## orthorhombic InNa$_{3}$S$_{2}$ (space group Pmmm, orthorhombic)
r2SCAN results
volume per atom: 27.8 Å³/atom

## delta′-niobium(III) nitride (space group P6$_{3}$/mmc, hexagonal), started as NiAs type
PET-OMAD-S (machine-learned potential) results
volume per atom: 10.7 Å³/atom
experiment: volume 10.55 Å³/atom (diffraction)